At the PBEsol level, monoclinic MgLa2TiO6 in No. 14 (uniaxial [100] strain of +0.8%) shows a V/N of 12.1 Å³/atom. Experimentally, unstrained MgLa2TiO6 (P21/c) has a volume of 12.10 Å³/atom (diffraction).

At the PBE level, wurtzite aluminum nitride (remark: without LO-TO splitting) shows a highest-frequency Γ mode without LO–TO splitting of 707 cm^-1. When AlN (F-43m) is measured, the highest zone-centre phonon is 646 cm⁻¹ (film, infrared spectroscopic ellipsometry).

At the PBEsol level, cubic La2Mn2O7 in No. 227 (remark: without LO-TO splitting) shows a highest-frequency Γ mode without LO–TO splitting of 601 cm^-1.

At the MACE-MPA-0 (machine-learned potential) level, hexagonal TaSiC2 in No. 186 ([1-100], [11-20] shear strain component = +3.6%) shows an E_strained − E_unstrained of 3.799 meV atom⁻¹ and a tangential stress of 2.694 GPa.

According to RPBE, TeP2 in P63/mmc has a V/N of 27.2 Å³/atom.

At the MS2 level, BaSrHf2O6 in Imm2 (+1.12% shear strain between [100] and [010]) shows a calculated bandgap energy of 4.06 eV.

According to r2SCAN, monoclinic TlMnGe2O6 in No. 15 has a largest local magnetic moment (spin contribution) of 3.810 μ_B.

According to r2SCAN, cubic KBaZrNbO6 in No. 216 has a CBM effective mass of 0.52 m₀.

According to PET-MAD-S 1.6 (machine-learned potential), hexagonal dihafnium sulfide (Hf2S) in No. 194 (-0.75% biaxial strain parallel to (11-20)) has an E_strained − E_unstrained of 1.325 meV atom⁻¹ and an average in-plane normal stress (+ tensile, − compressive) of -1.455 GPa.

According to PBE0@PBE, monoclinic HfZrS4 in No. 10 (-1% biaxial strain parallel to (100)) has a calculated bandgap energy of 2.20 eV.

According to PBE, orthorhombic Pb2ZrHfO6 in No. 25 (remark: doubtful) has a harmonic mean of the directional hole effective masses of 0.559 m₀.

At the PBE level, rhombohedral LiAuCl2 in No. 166 shows a V/N of 20.0 Å³/atom.

At the HSE06 level, cubic Cs2HgSe in No. 225 shows a calculated minimum direct energy gap of 2.537 eV.

At the PBEsol level, rhombohedral PtCo3SnS2 in No. 166 (uniaxial [0001] strain of +0.8%) shows a mean transverse strain ε_trans of -0.247 %.

At the LDA level, orthorhombic Cs2PbSnI6 in No. 26 (+1.5% biaxial strain parallel to (001)) shows a maximum distance from Pb to its first-shell neighbors of 3.326 angstrom and an out-of-plane strain ε_⊥ for the (001) orientation of -1.703 %.

According to PBE+D3(BJ), CO2 in Ima2 (-1% biaxial strain in the (010) plane) has a V/N of 9.2 Å³/atom. As measured, unstrained CO2 (Pa-3) has a volume of 14.82 Å³/atom (150 K, diffraction).